Formula  Space group  System  Theory  Remark  Result  experimental value
Ga₇CCl₁₂  R3̄  at 8 GPa  SevenNet-0 (machine-learned potential)  -  volume 18.9 Å³/atom  -
Mg₃ZnO₄  R3̄m  (0001) biaxial strain, ε = -3%  PBE  -  strain normal to the (0001) plane 1.376 %  -
InAl₂Sb₃  I4̄m2  -  r²SCAN  -  volume 31.3 Å³/atom  -
Mg₆CdZnSe₈  Cmmm  (100) biaxial strain, ε = -1%  LDA  doubtful: the gap is so narrow that the bands may be inverted  hole mass (harmonic mean over directions) 0.419 m_e  -
HfTa₃Si₈  Amm2  -  optB88-vdW  -  volume 15.8 Å³/atom  -
LiPbGe  P6₃/mmc  -  PBEsol  -  formation energy -0.05 eV/atom  -
Mg₂Zn₅O₇  R3m  (101̄0) biaxial strain, ε = -0.5%  MACE-MPA-0+D3(BJ) (machine-learned potential)  -  energy relative to the unstrained cell 0.354 meV/atom; mean in-plane stress, positive in tension -0.941 GPa  -
InAlP₂  P3m1  -  MS2  -  volume 22.9 Å³/atom  -
Ba3BPO7  P63mc  -  r²SCAN  -  formation energy -3.11 eV/atom  -
Lu2InGaO6  P-6m2  -  PBE  -  formation energy -2.64 eV/atom  -
Ga₂AlN₃  P3m1  +6.75% shear deformation between [11̄00] and [0001]  GW (G₀W₀@PBE)  -  calculated band gap 3.16 eV  Ga2AlN3 (alloy, P63mc): band gap 4.09 eV (film, photoluminescence peak)
WVN2  C2/c  -  r²SCAN  -  calculated band gap 0.00 eV  -